DFT results

## rhombohedral Cu3K2RbAsP (space group R3m, #160)
HSE06 hybrid DFT results
calculated energy band gap: 2.1 eV

## tetragonal SiC (space group P42/mnm, #136)
HSE06 hybrid DFT results
calculated energy band gap: 3.0 eV
expt.: SiC (4H, P63mc): band gap = 3.26 eV (300 K)

## cubic BiRh4Nb4Sb3 (space group P-43m, #215)
DFT (PBEsol) results
calculated energy band gap: 0.0 eV

## tetragonal CuNiTaSi2 (space group I-4m2, #119)
DFT (PBEsol) results
calculated energy band gap: 0.0 eV

## monoclinic SnLi2GeSe2S2 (space group Cm, #8)
BEEF-vdW results
calculated energy band gap: 1.7 eV

## fluorite-type SrCl2, -1.6% uniaxial strain along [110]
GW (G0W0 from r2SCAN) results
calculated energy band gap: 7.9 eV
expt.: unstrained SrCl2 (Fm-3m): band gap = 7.5 eV (Cl K and L2)

## orthorhombic CdCu2GeS2Te2 (space group Fmm2, #42), on the lattice of Cu2CdSnS2Te2
DFT (PBEsol) results
calculated energy band gap: 0.0 eV

## tetragonal AlGaY3N5 (space group I4mm, #107)
r2SCAN+rVV10 results
calculated energy band gap: 0.5 eV

## RhRuAl2 (space group Fm-3m)
HSE06 hybrid DFT results
calculated energy band gap: 0.0 eV

## LiVN2 (space group I-42d)
DFT-LDA results
calculated energy band gap: 1.3 eV

## α-SnS (space group Pnma, #62), -0.75% biaxial strain in the (001) plane
CAM-B3LYP results
calculated energy band gap: 3.8 eV
expt.: unstrained SnS (orthorhombic (GeS-type, Pnma)): band gap = 1.16 eV (single crystal, 20 K, x-polarised optical absorption)

## chalcopyrite ZnSiP2 (space group I-42d, #122), at 5 GPa
PBE0 results
calculated energy band gap: 2.5 eV
expt.: ZnSiP2 (chalcopyrite, I-42d) at ambient pressure: band gap = 2.1 eV